* TlMgPuBr6 (P-31c): r2SCAN+rVV10 cell volume per atom 34.5 Å^3/atom
* KTP-type thallium titanyl phosphate: r2SCAN cell volume per atom 13.9 Å^3/atom; vs experiment: volume 13.72 Å³/atom (293 K, diffraction)